DFT results

CeCu₂Si₂, thin (100)-oriented layer, t ≈ 8 Å, outermost Ce atoms replaced with La | HSE12s | computed band gap: 0.00 eV
Ac₄O₄Br₃Cl (space group I4mm) | DFT-HSE06 | computed band gap: 5.59 eV
SrZrSe₃ (strontium zirconium selenide) (space group Pnma) | DFT-HSE06 | computed band gap: 0.81 eV
Ti₅Si (space group Cmmm) | HISS | computed band gap: 0.00 eV
V₅Ge (space group Cmmm), (010)-oriented surface, 18.4 Å thick film | HSEsol+SOC | computed band gap: 0.00 eV
CoPdP (space group P4/nmm), (100)-oriented surface, 5.3 Å thick film | DFT-HSE06 | computed band gap: 0.00 eV
PtS₂Cl₂ (space group C2/m), freestanding sheet, number of layers: 3 | GW (G0W0 from r²SCAN) | computed band gap: 1.85 eV
Al₈Si (space group I4/mmm), (101)-oriented surface, 10.8 Å thick film | r²SCAN+rVV10 | computed band gap: 0.00 eV
BaTeS₃ (space group Pnma), (001)-oriented surface, 22.0 Å thick film | DFT-HSE06 | computed band gap: 2.82 eV
PrNiON (space group Pmmm) | PBEsol+DMFT (remark: 4f levels left out) | computed band gap: 0.00 eV
Ta₂NbVW₂Mo₂ (space group Cmcm) | TM | computed band gap: 0.00 eV
Ti5Ni4Pd2Al (space group Imm2) | DFT-r2SCAN | computed band gap: 0.00 eV
Cs2WO2F4 (space group C2/m), (010) surface, 6.1 Å film | DFT-HSE06 | computed band gap: 4.45 eV
Ti₃Rh₄Au (space group R3̄m), (101̄0)-oriented surface, 6.3 Å thick film | DFT-HSE06 | computed band gap: 0.00 eV
Heusler TiFe₂Si, (110)-oriented surface, 9.9 Å thick film | DFT-PBEsol | computed band gap: 0.00 eV [experiment: TiFe2Si (full Heusler L2_1, Fm-3m): band gap = 0.4 eV (film, 300 K, optical absorption)]
ScBi₃O₆ (space group P2₁/c), (010)-oriented surface, 9.2 Å thick film | HSE12s | computed band gap: 3.28 eV